r2SCAN meta-GGA predicts that C40 TaSi2 has an orientation-averaged linear expansion coefficient α(300 K) of 7.2 ×10⁻⁶ K⁻¹, an average linear thermal expansion coefficient between 300 and 1000 K of 7.9 ×10⁻⁶ K⁻¹, a full-QHA average linear expansion coefficient α at 300 K of 7.4 ×10⁻⁶ K⁻¹, a mean Gruneisen coefficient γ(300 K) of 1.63, a (∂P/∂T)_V at 300 K of 4.1 MPa/K and a ZPE-induced relative change in equilibrium volume of 0.46 % of volume. In the lab, it shows a linear thermal expansion coefficient of 8.9 10⁻⁶/K (hexagonal). r2SCAN meta-GGA predicts that Fe2AlB2 MAB phase has an orientation-averaged linear expansion coefficient α(300 K) of 7.2 ×10⁻⁶ K⁻¹, an average linear thermal expansion coefficient between 300 and 1000 K of 8.7 ×10⁻⁶ K⁻¹, a full-QHA average linear expansion coefficient α at 300 K of 7.4 ×10⁻⁶ K⁻¹, an electronic part of the thermal expansion of -0.1 ×10⁻⁶ K⁻¹, a mean Gruneisen coefficient γ(300 K) of 1.45 and a (∂P/∂T)_V at 300 K of 4.8 MPa/K. Experimentally, it has a linear thermal expansion coefficient of 13.5 10⁻⁶/K (polycrystal, 295 to 1348 K, dilatometry). r2SCAN meta-GGA predicts that orthorhombic MgSiN2 (Pna21, No. 33) has an orientation-averaged linear expansion coefficient α(300 K) of 4.0 ×10⁻⁶ K⁻¹, an average linear thermal expansion coefficient between 300 and 1000 K of 5.8 ×10⁻⁶ K⁻¹, a full-QHA average linear expansion coefficient α at 300 K of 4.0 ×10⁻⁶ K⁻¹, a mean Gruneisen coefficient γ(300 K) of 0.91, a (∂P/∂T)_V at 300 K of 2.1 MPa/K and a ZPE-induced relative change in equilibrium volume of 0.85 % of volume. In the lab, MgSiN2 (Pna21) shows a linear thermal expansion coefficient of 3.82 10⁻⁶/K (polycrystal, 300 K). r2SCAN meta-GGA gives ordered ZnSe0.25S0.75 (P-43m, No. 215) an orientation-averaged linear expansion coefficient α(300 K) of 7.5 ×10⁻⁶ K⁻¹, an average linear thermal expansion coefficient between 300 and 1000 K of 8.3 ×10⁻⁶ K⁻¹, a full-QHA average linear expansion coefficient α at 300 K of 7.8 ×10⁻⁶ K⁻¹, a mean Gruneisen coefficient γ(300 K) of 0.89, a (∂P/∂T)_V at 300 K of 1.7 MPa/K and a ZPE-induced relative change in equilibrium volume of 0.50 % of volume. r2SCAN meta-GGA predicts that rocksalt ZrC has an orientation-averaged linear expansion coefficient α(300 K) of 5.8 ×10⁻⁶ K⁻¹, an average linear thermal expansion coefficient between 300 and 1000 K of 6.9 ×10⁻⁶ K⁻¹, a full-QHA average linear expansion coefficient α at 300 K of 6.0 ×10⁻⁶ K⁻¹, a mean Gruneisen coefficient γ(300 K) of 1.65, a (∂P/∂T)_V at 300 K of 4.0 MPa/K and a ZPE-induced relative change in equilibrium volume of 0.56 % of volume. When it is measured, the linear thermal expansion coefficient is 6.7 10⁻⁶/K (fcc). r2SCAN meta-GGA gives Co2VSi (Fm-3m, No. 225) an orientation-averaged linear expansion coefficient α(300 K) of 8.4 ×10⁻⁶ K⁻¹, an average linear thermal expansion coefficient between 300 and 1000 K of 9.3 ×10⁻⁶ K⁻¹, a full-QHA average linear expansion coefficient α at 300 K of 8.8 ×10⁻⁶ K⁻¹, a mean Gruneisen coefficient γ(300 K) of 1.79, a (∂P/∂T)_V at 300 K of 6.0 MPa/K and a ZPE-induced relative change in equilibrium volume of 0.52 % of volume. r2SCAN meta-GGA predicts that beta-AlF3 has an orientation-averaged linear expansion coefficient α(300 K) of 11.1 ×10⁻⁶ K⁻¹, an average linear thermal expansion coefficient between 300 and 1000 K of 13.7 ×10⁻⁶ K⁻¹, a full-QHA average linear expansion coefficient α at 300 K of 11.1 ×10⁻⁶ K⁻¹, a mean Gruneisen coefficient γ(300 K) of 0.67, a (∂P/∂T)_V at 300 K of 1.7 MPa/K and a ZPE-induced relative change in equilibrium volume of 1.31 % of volume. r2SCAN meta-GGA gives CuAu-I-type MnPt an orientation-averaged linear expansion coefficient α(300 K) of 10.5 ×10⁻⁶ K⁻¹, an average linear thermal expansion coefficient between 300 and 1000 K of 10.9 ×10⁻⁶ K⁻¹, a full-QHA average linear expansion coefficient α at 300 K of 11.2 ×10⁻⁶ K⁻¹, an electronic part of the thermal expansion of 0.1 ×10⁻⁶ K⁻¹, a mean Gruneisen coefficient γ(300 K) of 2.07 and a (∂P/∂T)_V at 300 K of 5.5 MPa/K. r2SCAN meta-GGA gives Sr2Cu3O5 (Cmmm) an orientation-averaged linear expansion coefficient α(300 K) of 11.6 ×10⁻⁶ K⁻¹, a full-QHA average linear expansion coefficient α at 300 K of 12.2 ×10⁻⁶ K⁻¹, a mean Gruneisen coefficient γ(300 K) of 1.32, a (∂P/∂T)_V at 300 K of 3.5 MPa/K, a ZPE-induced relative change in equilibrium volume of 0.79 % of volume and a volume V at T = 300 K of 13.34 Å3/atom. r2SCAN meta-GGA gives α-BeO an orientation-averaged linear expansion coefficient α(300 K) of 4.8 ×10⁻⁶ K⁻¹, an average linear thermal expansion coefficient between 300 and 1000 K of 8.1 ×10⁻⁶ K⁻¹, a full-QHA average linear expansion coefficient α at 300 K of 4.8 ×10⁻⁶ K⁻¹, a mean Gruneisen coefficient γ(300 K) of 1.01, a (∂P/∂T)_V at 300 K of 3.1 MPa/K and a ZPE-induced relative change in equilibrium volume of 1.45 % of volume. In experiments on BeO (P63mc), the linear thermal expansion coefficient is 8 10⁻⁶/K (ceramic, typical value) and the Grüneisen parameter is 1.27. r2SCAN meta-GGA gives BeTe (F-43m, No. 216) an orientation-averaged linear expansion coefficient α(300 K) of 8.4 ×10⁻⁶ K⁻¹, an average linear thermal expansion coefficient between 300 and 1000 K of 10.0 ×10⁻⁶ K⁻¹, a full-QHA average linear expansion coefficient α at 300 K of 8.6 ×10⁻⁶ K⁻¹, a mean Gruneisen coefficient γ(300 K) of 0.96, a (∂P/∂T)_V at 300 K of 1.5 MPa/K and a ZPE-induced relative change in equilibrium volume of 0.83 % of volume. When BeTe (F-43m) is measured, the linear thermal expansion coefficient is 7.66 10⁻⁶/K (zinc blende, 300 K). r2SCAN meta-GGA gives HfO2 (Pca21) an orientation-averaged linear expansion coefficient α(300 K) of 6.9 ×10⁻⁶ K⁻¹, an average linear thermal expansion coefficient between 300 and 1000 K of 8.1 ×10⁻⁶ K⁻¹, a full-QHA average linear expansion coefficient α at 300 K of 7.2 ×10⁻⁶ K⁻¹, a mean Gruneisen coefficient γ(300 K) of 1.59, a (∂P/∂T)_V at 300 K of 4.5 MPa/K and a ZPE-induced relative change in equilibrium volume of 0.62 % of volume. Measurements on HfO2 (monoclinic, P21/c) find a linear thermal expansion coefficient of 6.5 10⁻⁶/K (273 to 673 K). r2SCAN meta-GGA predicts that CdSiP2 (I-42d, No. 122) has an orientation-averaged linear expansion coefficient α(300 K) of 5.1 ×10⁻⁶ K⁻¹, an average linear thermal expansion coefficient between 300 and 1000 K of 6.1 ×10⁻⁶ K⁻¹, a full-QHA average linear expansion coefficient α at 300 K of 5.2 ×10⁻⁶ K⁻¹, a mean Gruneisen coefficient γ(300 K) of 0.75, a (∂P/∂T)_V at 300 K of 1.3 MPa/K and a ZPE-induced relative change in equilibrium volume of 0.49 % of volume. Measurements on it find a linear thermal expansion coefficient of 11 10⁻⁶/K (along a, 300 to 570 K). r2SCAN meta-GGA gives Ru3Sn7 (Im-3m, No. 229) an orientation-averaged linear expansion coefficient α(300 K) of 10.0 ×10⁻⁶ K⁻¹, an average linear thermal expansion coefficient between 300 and 1000 K of 10.3 ×10⁻⁶ K⁻¹, a full-QHA average linear expansion coefficient α at 300 K of 10.6 ×10⁻⁶ K⁻¹, a mean Gruneisen coefficient γ(300 K) of 1.83, a (∂P/∂T)_V at 300 K of 3.5 MPa/K and a ZPE-induced relative change in equilibrium volume of 0.31 % of volume. r2SCAN meta-GGA gives FeSi-type RuSi an orientation-averaged linear expansion coefficient α(300 K) of 5.6 ×10⁻⁶ K⁻¹, an average linear thermal expansion coefficient between 300 and 1000 K of 6.2 ×10⁻⁶ K⁻¹, a full-QHA average linear expansion coefficient α at 300 K of 5.7 ×10⁻⁶ K⁻¹, a mean Gruneisen coefficient γ(300 K) of 1.35, a (∂P/∂T)_V at 300 K of 3.7 MPa/K and a ZPE-induced relative change in equilibrium volume of 0.36 % of volume. r2SCAN meta-GGA predicts that Ga3AlN4 (Cm) has an orientation-averaged linear expansion coefficient α(300 K) of 3.6 ×10⁻⁶ K⁻¹, an average linear thermal expansion coefficient between 300 and 1000 K of 5.3 ×10⁻⁶ K⁻¹, a full-QHA average linear expansion coefficient α at 300 K of 3.7 ×10⁻⁶ K⁻¹, a mean Gruneisen coefficient γ(300 K) of 0.85, a (∂P/∂T)_V at 300 K of 2.1 MPa/K and a ZPE-induced relative change in equilibrium volume of 0.72 % of volume.